Cu₃PTe₄ (#215) was studied in vdW-DF3-opt1, where its average volume per atom equals 25.7 A^3/atom. Within GGA-PBEsol, β-MgAgSb (P4/nmm) (+0.75% biaxial strain in the (100) plane) is found to have an average volume per atom of 21.9 A^3/atom. Experiment gives unstrained MgAgSb (I-4c2) a volume of 22.27 Å³/atom (diffraction). SiC (#136) (under biaxial strain of +0.8% in the (001) plane) was studied in GGA-PBEsol, where its average volume per atom equals 10.9 A^3/atom. When unstrained SiC (R3m) is measured, the volume is 10.33 Å³/atom (diffraction). Within r²SCAN, Pd₃Hg intermetallic (#139) is found to have an average volume per atom of 16.1 A^3/atom. Within HSE06+D3(BJ), ZrTa₃Si₄Te₄ (#107) is found to have an average volume per atom of 19.7 A^3/atom. Within vdW-DF, copper mercury indium telluride (CuHg₂InTe₄) (#8) (under biaxial strain of +2.4% in the (010) plane) is found to have an average volume per atom of 37.5 A^3/atom. Cd₃ZnS₃Te (#160) was studied in r²SCAN, where its average volume per atom equals 26.0 A^3/atom. Within MACE-MPA-0 (machine-learned potential), Ba10CaLa (I4/mmm) (+2% biaxial strain in the (100) plane) is found to have an average volume per atom of 59.0 A^3/atom. Within SevenNet-0 (machine-learned potential), Fe2Ga2Ge (P-3m1) (remark: not the ground state) is found to have an average volume per atom of 14.2 A^3/atom. Within GFN1-xTB (tight binding), indium gallium phosphide (InGa₄P₅) (#160) is found to have an average volume per atom of 23.0 A^3/atom. rubidium lanthanum oxide (RbLaO₂) (#166) was studied in LDA, where its average volume per atom equals 18.6 A^3/atom. In experiments on RbLaO2 (R-3m), the volume is 19.82 Å³/atom (diffraction). cadmium mercury zinc selenide (Cd₃HgZn₂Se₆) (#156) was studied in PET-OMat-S (machine-learned potential), where its average volume per atom equals 27.9 A^3/atom. ScGaAl2N4 (Cmmm) was studied in mBEEF, where its average volume per atom equals 9.4 A^3/atom. KGaTe2 (I-42d) was studied in BEEF-vdW, where its average volume per atom equals 38.2 A^3/atom. BaSr₃Mg₂Sb₂As₂ (#8) was studied in vdW-DF, where its average volume per atom equals 34.4 A^3/atom. Cd₂Hg₂SSeTe₂ (#35) was studied in r²SCAN, where its average volume per atom equals 31.2 A^3/atom. cubic double perovskite Sr₂AlTaO₆ was studied in LDA, where its average volume per atom equals 11.4 A^3/atom. Y3As2Bi (P-3m1) (+0.8% biaxial strain in the (0001) plane) was studied in r2SCAN+D3(BJ)-ATM, where its average volume per atom equals 26.7 A^3/atom. Rb₄OSe (#123) was studied in GGA-PBEsol, where its average volume per atom equals 33.1 A^3/atom. scandium indium aluminum nitride (Sc₂InAlN₄) (#166) was studied in PET-OMAD-S (machine-learned potential), where its average volume per atom equals 10.8 A^3/atom. Within PET-MAD-S 1.6 (machine-learned potential), La₂PtAl₃ intermetallic (#166) (under 2 GPa) is found to have an average volume per atom of 20.4 A^3/atom. Ca2SnO4 (Pbam) (at 12 GPa) was studied in HSE, where its average volume per atom equals 12.0 A^3/atom. Measurements on Ca2SnO4 (Pbam) at ambient pressure find a volume of 13.02 Å³/atom (diffraction). Within vdW-DF-cx, zinc blende BeTe is found to have an average volume per atom of 22.5 A^3/atom. yttrium scandium gallium nitride (Y₃Sc₂GaN₆) (#12) was studied in GGA-PBEsol, where its average volume per atom equals 12.6 A^3/atom.